Task: estimate the PBE result for InAlSb2 (space group R3m).
Answer: volume 33.2 Å³ per atom

Task: estimate the PBE result for TiVC2 (space group P4/mmm).
Answer: volume 9.6 Å³ per atom

Q: What does LDA give for Ca4Te3Se (space group Pm-3m)?
A: The volume is 28.7 Å³ per atom.

Q: What does PBE give for GeS (space group R3m) (+0.75% biaxial strain in the (0001) plane)?
A: The volume is 21.2 Å³ per atom.
In experiments on unstrained GeS (Pnma), the volume is 20.54 Å³/atom (diffraction).